First-principles data

Task: estimate the DFT-PBEsol result for LaSiGe (P6/mmm).
Answer: volume 22 A^3/atom

Task: estimate the DFT-PBEsol result for lithium peroxide (P-62m) (under 3 GPa).
Answer: volume 8 A^3/atom
In the lab, LiO (P63/mmc) at ambient pressure shows a volume of 8.47 Å³/atom (diffraction).

Task: estimate the DFT-PBEsol result for intermetallic MgLaPtAu (R3m).
Answer: volume 22 A^3/atom

Q: What does mBEEF give for Na2BaSiTe4 (I-42m)?
A: The volume is 36 A^3/atom.

Q: What does DFT-r2SCAN give for intermetallic Ti3In (Pm-3n)?
A: The volume is 18 A^3/atom.

Q: What does rVV10 give for Zr2SnS3Se3 (P3m1)?
A: The volume is 25 A^3/atom.

Task: estimate the DFT-PBEsol result for aluminum arsenide.
Answer: volume 23 A^3/atom
In the lab, AlAs (F-43m) shows a volume of 22.67 Å³/atom (diffraction).

Q: What does mBEEF give for CsRb2Br3F6 (C2/m)?
A: The volume is 29 A^3/atom.

Q: What does MACE-MPA-0 (machine-learned potential) give for CaBiAsO6 (P312)?
A: The volume is 14 A^3/atom.

Task: estimate the B3LYP result for cesium aluminum selenide (CsAlSe3) (Cc) ((001)-plane biaxial strain: +1.6%).
Answer: volume 39 A^3/atom

Q: What does DFT-r2SCAN give for Pb3SnS2Se2 (Cmmm)?
A: The volume is 28 A^3/atom.

Task: estimate the DFT (LDA) result for lanthanum yttrium vanadium oxide (LaYV2O8) (I-4m2).
Answer: volume 14 A^3/atom

Task: estimate the DFT (LDA) result for SrYAu2Zn2 (P-3m1).
Answer: volume 21 A^3/atom

Task: estimate the DFT-PBEsol result for AgSn2Bi3 (Cc).
Answer: volume 37 A^3/atom

Q: What does TM give for AlBP2 (P3m1) (under 3 GPa)?
A: The volume is 15 A^3/atom.

Q: What does DFT (LDA) give for LaRu2Si2N (I4/mmm)?
A: The volume is 15 A^3/atom.

Q: What does DFT-PBEsol give for cadmium indium sulfide (P-42m)?
A: The volume is 25 A^3/atom.
Measurements on CdIn2S4 (Fd-3m) find a volume of 22.48 Å³/atom (diffraction).

Task: estimate the PET-OMat-S (machine-learned potential) result for hafnium zinc silicide (HfZn2Si) (P4/mmm).
Answer: volume 16 A^3/atom

Task: estimate the DFT (LDA) result for intermetallic CaYCdAg (F-43m).
Answer: volume 23 A^3/atom

Task: estimate the PET-OMat-S+D3(BJ) (machine-learned potential) result for vanadium(V) oxide (P-1).
Answer: volume 13 A^3/atom
As measured, V2O5 (Pmmn) has a volume of 12.91 Å³/atom (diffraction).

Task: estimate the r²SCAN+D3(BJ) result for InAl4P3As2 (I-4m2).
Answer: volume 22 A^3/atom

Q: What does PET-OMat-S (machine-learned potential) give for Sc3Ir2Sn3 (P-62m)?
A: The volume is 20 A^3/atom.

Q: What does DFT-r2SCAN give for lanthanum palladium phosphide (LaPdP) (P6_3/mmc)?
A: The volume is 21 A^3/atom.

Q: What does DFT-PBEsol give for CrB-type zirconium monosilicide?
A: The volume is 17 A^3/atom.
When it is measured, the volume is 17.49 Å³/atom (diffraction).